Calculated properties

In the lab, As2Cs2O8Th (I41/amd) shows a volume of 19.19 Å³/atom (293 K, diffraction). r2SCAN meta-GGA gives As2Cs2O8Th [I41/amd] a volume of 19.4 Å³ per atom.